Computed values

compound  space group  case  theory  remark  average volume per atom [Å3/atom]  expt.
SrB₂Te₄  I422, tetragonal  -  PET-OMat-S (machine-learned potential)  -  29.2  -
Mg₄CdHgSe₆  P1, triclinic  -  DFT-HSE06  -  27.2  -
K₃Cl₂Br  P-3m1, trigonal  -  PET-OMAD-S+D3(BJ) (machine-learned potential)  -  30.0  -
BaSrIn₄O₈  P-31m, trigonal  -  DFT-PBEsol  -  17.5  -
Ca₄SbBr₅  C2/m, monoclinic  -  SevenNet-l3i5 (machine-learned potential)  -  34.5  -
HfNbTaTiC₄  P-1, triclinic  -0.8% biaxial strain in the (100) plane  DFT-r2SCAN  -  11.1  -
CoAgAl2  Fm-3m  at 5 GPa  DFT-r2SCAN  -  13.2  -
YbPt₅  Cm, monoclinic  +2% biaxial strain in the (001) plane  DFT-PBEsol  -  17.2  -
Sr₄CuAg₃Zn₂  Cm, monoclinic  -  DFT-r2SCAN  -  26.7  -
WNi₃  P2₁/m, monoclinic  -  DFT-PBEsol  -  11.5  -
Au2HgSiS3Se  Cm  -  DFT (LDA)  -  21.3  -
CaMg₅As₄  P-3m1, trigonal  +1% biaxial strain in the (0001) plane  DFT-HSE06  -  22.5  -
HfTa2Pt2S10  C2/m  at 4.5 GPa  rev-vdW-DF2  -  18.2  -
RuCoAl  Cmcm  -  MACE-MPA-0 (machine-learned potential)  -  13.0  -
Ca₂Ni₆Cu₃Ag  Imm2, orthorhombic  +1.5% uniaxial strain along [001]  SOGGA  -  14.1  -
C₁₀H₁₀Cl₄N₂Pt  C2/m, monoclinic  -  HSE06+D3(BJ)  -  11.5  volume 11.74 Å³/atom (173 K, diffraction)
ScNbMnFe  P-43m  -  DFT-PBEsol  -  14.2  -
SiBiSe₃  R-3, rhombohedral  -  PET-OMAD-S+D3(BJ) (machine-learned potential)  -  24.8  -
iron monosilicide (FeSi)  P2₁/c, monoclinic  +1.6% uniaxial strain along [100]  DFT-PBEsol  -  10.8  -
Ta₄ZrTe₁₀  R3m, rhombohedral  -  rVV10  -  28.8  -
ZrCu₂Sn  P6₃/mmc, hexagonal  -1.2% biaxial strain in the (0001) plane  SOGGA  -  16.1  -
cubic perovskite KUO₃  -  -  DFT-r2SCAN  -  15.9  -
C₅H₄N₂O₃Te₂  P-1, triclinic  -  rVV10  doubtful: the cell isn't fully relaxed  13.5  -
ordered Al₀.₅Ga₀.₅S  Cm, monoclinic  -  r2SCAN+D3(BJ)  -  21.7  -